AlSb (space group F-43m)
functional: HSE06
calculated band gap with spin-orbit coupling: 1.56 eV
measured: band gap 1.65 eV (indirect)

tetragonal BCuSe2 (space group I-42d)
functional: HSE06
calculated band gap with spin-orbit coupling: 2.34 eV

tetragonal AlAs2In (space group P-4m2)
functional: HSE06
calculated band gap with spin-orbit coupling: 1.42 eV

CaSnO3 (space group Pnma)
functional: HSE06
calculated band gap with spin-orbit coupling: 4.22 eV
measured: band gap 4.4 eV (orthorhombic perovskite)

tetragonal AgInTe2 (silver indium telluride) (space group I-42d)
functional: HSE06
calculated band gap with spin-orbit coupling: 0.81 eV
measured: band gap 1.0 eV (bulk)

InSb (space group F-43m)
functional: dielectric-dependent hybrid r2SCAN
calculated band gap with spin-orbit coupling: 0.09 eV
measured: band gap 0.17 eV (ZnS type, 298 K)

AgGaS2 (space group I-42d)
functional: HSE06
calculated band gap with spin-orbit coupling: 2.28 eV
measured: band gap 2.63 eV (chalcopyrite, direct)

tetragonal ZnSiAs2 (zinc silicon arsenide) (space group I-42d)
functional: HSE06
calculated band gap with spin-orbit coupling: 1.70 eV
measured: band gap 1.7 eV

CdSe (space group F-43m)
functional: HSE06
calculated band gap with spin-orbit coupling: 1.40 eV
measured: band gap 1.7 eV (zincblende, 300 K)